hybrid DFT (HSE06) predicts that ZnC4H4S4 (C2) has a computed E_g (direct) of 3.291 eV.

EAM (force field) gives AlMg4 (Immm) a Voigt–Reuss–Hill shear modulus of 14.23 GPa, a modulus of elasticity (Hill average) of 38.22 GPa, a Voigt-Reuss-Hill Poisson ratio ν_VRH of 0.343, a polycrystalline P-wave velocity of 5.575 km s⁻¹, a v_t (polycrystal) of 2.725 km s⁻¹ and a θ_D^el of 327.6 K.

PBEsol+DMFT predicts that SeTi2 (P63/mmc) has a largest long-lived d-shell local moment in the paramagnetic state of 0.129 μ_B, a largest instantaneous d-electron local moment of 1.631 μ_B and an effective mass enhancement of 1.213.

r2SCAN+D3(BJ)-ATM predicts that CsHS (cesium bisulfide) (P21/m) has a mean clamped-ion dielectric constant of 2.688 and a directionally averaged long-wavelength refractive index of 1.640.

HSE12 predicts that Ag2I6Te (R-3) has a computed E_g (direct) of 2.400 eV.

DFT (r2SCAN) predicts that AlAsIn2P2 (P3m1) (-3% (0001) biaxial strain) has a strain perpendicular to the (0001) plane of 1.712 %.

r2SCAN-L gives rock-salt ZrN (Fm-3m) (-1.6% biaxial strain in the (111) plane) a volume per atom of 11.9 A^3/atom. Experiment gives unstrained ZrN (Fm-3m) a volume of 11.99 Å³/atom (diffraction).

r2SCAN+D3(BJ)-ATM predicts that Ca2ZnO3 (Pnma) has a volume per atom of 12.4 A^3/atom.

DFT (PBEsol) gives Cl6KLiPd (P312) a directional harmonic mean hole mass ⟨1/m_h*⟩⁻¹ of 4.185 mₑ, a Voigt–Reuss–Hill shear modulus of 6.72 GPa, a modulus of elasticity (Hill average) of 17.57 GPa, an elastic stiffness c11 of 28.44 GPa and an elastic stiffness c12 of 11.53 GPa.

MS2 predicts that HfSiTa (Ima2) has a volume per atom of 16.9 A^3/atom.

DFT (r2SCAN) gives MgBeZn2Se4 (P3m1) a minimum optical phonon frequency ω_min at the Γ point (imaginary modes negative) of 43.71 cm-1, a mean clamped-ion dielectric constant of 5.554, a directionally averaged long-wavelength refractive index of 2.357 and a birefringence (n_e − n_o) of 0.008.

DFT (r2SCAN) predicts that hcp titanium (uniaxial strain ∥ [11-20]: +1%) has a density of states within about 0.2 eV of the Fermi energy of 0.943 states/eV per atom, an average electron speed at the Fermi level of 3.095 10⁵ m/s, a strain-induced change in total energy of 0.801 meV per atom and a uniaxial stress σ (positive in tension) of 1.409 GPa.

r2SCAN+D3(BJ) predicts that InS3 (P1) has a volume per atom of 25.1 A^3/atom.

r2SCAN+rVV10 gives ordered Cd0.6Zn0.4Te (I-4m2) an average electron effective mass of 0.10 mₑ.

hybrid DFT (HSE06) gives AgAlGa4Te8 (P-42m) a computed E_g (direct) of 1.027 eV.

DFT (r2SCAN) predicts that ordered PbS0.75Te0.25 (R3m) has a volume per atom of 33.7 A^3/atom.